{"formula": "Fe1 Li2 O3", "sg": "C2/c, no. 15", "xc": "r2SCAN+U", "ρ_calc [g/cm^3]": 3.92, "energy relative to competing phases [meV per atom]": 8}
{"formula": "Mo2 Pt3", "sg": "Immm, no. 71", "xc": "r2SCAN meta-GGA", "magnetic moment per atom [μB per atom]": 0.0}
{"formula": "Mg2SnMoSe6", "sg": "R-3m", "xc": "r2SCAN+rVV10", "ρ_calc [g/cm^3]": 4.86, "energy relative to competing phases [meV per atom]": 306, "cohesive energy per atom [eV atom⁻¹]": 3.57, "Fermi-level density of states [per eV per atom]": 0.37}
{"formula": "Ti6CuGa", "sg": "P-6m2", "xc": "r2SCAN meta-GGA", "calculated electronic band gap [eV]": 0.0}
{"formula": "F2 O3 Si2", "sg": "R-3m, no. 166", "xc": "G₀W₀@r2SCAN, before the exciton", "calculated Eg (G0W0, no excitonic correction) [eV]": 10.06}
{"formula": "C38-type MnAlGe", "xc": "DFT (PBEsol)", "average volume per atom [Å3/atom]": 14, "observed": "volume = 15.15 Å³/atom (diffraction)"}
{"formula": "A15 Nb3Si", "xc": "r2SCAN meta-GGA", "average volume per atom [Å3/atom]": 17, "observed": "Nb3Si (Pm-3m): volume = 18.79 Å³/atom (diffraction)"}
{"formula": "MgGaNOF6", "sg": "Ima2", "xc": "HSE06 hybrid DFT", "calculated electronic band gap [eV]": 4.7}
{"formula": "Ge1 Pa2 S1", "sg": "P4/mmm, no. 123", "xc": "r2SCAN meta-GGA", "r2SCAN full-QHA average linear CTE at room temperature [×10⁻⁶ K⁻¹]": 7.2, "percentage of the positive CTE contribution offset by negative-Grüneisen modes at room temperature (r2SCAN) [%]": 4}
{"formula": "As4 Bi1 Cd4 Tl1", "sg": "P2/m, no. 10", "case": "(201) surface", "xc": "r2SCAN+rVV10", "surface energy [J m⁻²]": 0.5}
{"formula": "Ag3 Al1 P2", "sg": "P1, no. 1", "xc": "r2SCAN+rVV10", "calculated electronic band gap [eV]": 0.0}
{"formula": "Ba7 Ir5 Ni5 O30 Rb3", "sg": "R3m, no. 160", "xc": "r2SCAN meta-GGA", "formation energy from the elements [eV atom⁻¹]": -1.7}
{"formula": "Hf2 Mo2 N1", "sg": "P4/mmm, no. 123", "xc": "r2SCAN meta-GGA", "average volume per atom [Å3/atom]": 15}
{"formula": "Ba2RuNbO6", "sg": "I41/amd", "case": "double counting: following, bands: r2scan, kelvin: 600", "xc": "r2SCAN+DMFT at 600 K, paramagnetic", "PM-state E_gap (DMFT) [eV]": 0.0, "largest long-lived local moment along one axis in paramagnetic DMFT [Bohr magnetons]": 0.54, "max. local √⟨m_z²⟩ (DMFT) [Bohr magnetons]": 1.35}
{"formula": "Ga1 N3 Zn3", "sg": "Cmc21, no. 36", "xc": "r2SCAN meta-GGA", "formation energy from the elements [eV atom⁻¹]": -0.1}
{"formula": "Co8 Fe7 Sn1", "sg": "I4/mmm, no. 139", "xc": "r2SCAN+DMFT at 600 K with a fixed double counting, paramagnetic", "PM-state E_gap (DMFT) [eV]": 0.0, "max. local √⟨m_z²⟩ (DMFT) [Bohr magnetons]": 2.71, "largest long-lived local moment along one axis in paramagnetic DMFT [Bohr magnetons]": 2.50}
{"formula": "Hg1 Pt1 Rb2", "sg": "P-3m1, no. 164", "xc": "r2SCAN meta-GGA", "ρ_calc [g/cm^3]": 6.26, "energy relative to competing phases [meV per atom]": 10, "cohesive energy per atom [eV atom⁻¹]": 2.12, "Fermi-level density of states [per eV per atom]": 0.33}
{"formula": "Co1 Cu1 Se2", "sg": "P63mc, no. 186", "xc": "r2SCAN+rVV10", "ρ_calc [g/cm^3]": 6.85, "cohesive energy per atom [eV atom⁻¹]": 3.80, "Fermi-level density of states [per eV per atom]": 0.187}
{"formula": "Co1 Pd2 Zr1", "sg": "P42/mmc, no. 131", "xc": "r2SCAN meta-GGA", "ρ_calc [g/cm^3]": 9.68, "energy relative to competing phases [meV per atom]": 160, "cohesive energy per atom [eV atom⁻¹]": 5.13, "Fermi-level density of states [per eV per atom]": 0.43}
{"formula": "O7 Sn2 W1", "sg": "P21, no. 4", "xc": "r2SCAN+rVV10", "ρ_calc [g/cm^3]": 7.36, "energy relative to competing phases [meV per atom]": 21, "cohesive energy per atom [eV atom⁻¹]": 5.61}
{"formula": "Y4Ge", "sg": "I4/mmm", "xc": "r2SCAN meta-GGA", "maximum local magnetic moment [Bohr magnetons]": 0.22, "magnetization [T]": 0.00, "magnitude of the spin polarisation P at the Fermi energy [%]": 0.00, "energy of the lowest non-ferromagnetic order relative to the ferromagnetic state [meV per magnetic atom]": -6.9}
{"formula": "Ba2 Fe1 N2 Ni2", "sg": "Cmce, no. 64", "xc": "r2SCAN meta-GGA", "shear modulus μ [GPa]": 27, "Young's modulus of elasticity [GPa]": 71}
{"formula": "Pb3 Si1 Zr5", "sg": "P63/mcm, no. 193", "case": "(0001) surface", "xc": "r2SCAN meta-GGA", "surface energy [J m⁻²]": 1.5}
{"formula": "Ag1 O5 V2", "sg": "Pnma, no. 62", "xc": "r2SCAN+U", "average volume per atom [Å3/atom]": 13}
{"formula": "As1 Co5 O8", "sg": "F-43m, no. 216", "xc": "r2SCAN+U", "calculated minimum vertical gap between the valence and conduction bands [eV]": 0.81}
{"formula": "N4 W1 Zr2", "sg": "P-1, no. 2", "xc": "HSE06 hybrid DFT", "calculated electronic band gap [eV]": 0.5}
{"formula": "Li1 Mg1 N8 Ti4 V2", "sg": "C222, no. 21", "xc": "r2SCAN meta-GGA", "ρ_calc [g/cm^3]": 4.95, "energy relative to competing phases [meV per atom]": 34, "cohesive energy per atom [eV atom⁻¹]": 5.92, "Fermi-level density of states [per eV per atom]": 0.27}
{"formula": "O4 Ru1", "sg": "C2/c, no. 15", "case": "no spin", "xc": "r2SCAN+rVV10", "ρ_calc [g/cm^3]": 3.82, "cohesive energy per atom [eV atom⁻¹]": 4.30, "observed": "O4 Ru1 (monoclinic, C2/c): density = 3.29 g/cm³ (relative density)"}
{"formula": "ordered InTe0.5S2.5", "sg": "P1, no. 1", "xc": "r2SCAN+rVV10", "magnetic moment per atom [μB per atom]": 0.0}
{"formula": "S1 Sb4 Te2", "sg": "R-3m, no. 166", "xc": "rev-vdW-DF2", "formation energy from the elements [eV atom⁻¹]": -0.1}
{"formula": "ErCrCoSi2", "sg": "P4/nmm", "case": "double counting: fixed, bands: pbesol, kelvin: 600", "xc": "PBEsol+DMFT at 600 K with a fixed double counting", "remark": "4f levels left out", "magnetic-ion contribution to the states at the poorer edge of the DMFT gap (0 if there is no gap or a wide band sets it) [%]": 0.00}
{"formula": "Mg9 N2 Te6", "sg": "Fm-3m, no. 225", "xc": "r2SCAN+rVV10", "magnetic moment per atom [μB per atom]": 0.0}